DFT results

crystal; space group; case; theory; remark; maximum zone-center phonon frequency (no LO-TO splitting) [cm-1]; lab value
GeSi7; No. 215; -2% uniaxial strain along [111]; DFT (PBE); without LO-TO splitting; 503; -
aluminum nitride; -; -1% biaxial strain in the (0001) plane; DFT-LDA; without LO-TO splitting; 742; AlN (F-43m): highest zone-centre phonon = 646 cm⁻¹ (film, infrared spectroscopic ellipsometry)
ScBN2; No. 8; -; DFT (PBE); without LO-TO splitting; 1720; -
MoWO6; No. 90; -; DFT-LDA; without LO-TO splitting; 1063; -
BAlAsSb; R3m; -; PET-OMat-S (machine-learned potential); without LO-TO splitting; 583; -
In4PAs3; No. 65; -; GFN1-xTB (tight binding); without LO-TO splitting; 292; -
BeCl2; P3121; -; DFT (PBE); without LO-TO splitting; 585; -
CuW; No. 221; -; MACE-MPA-0 (machine-learned potential); without LO-TO splitting; 206; -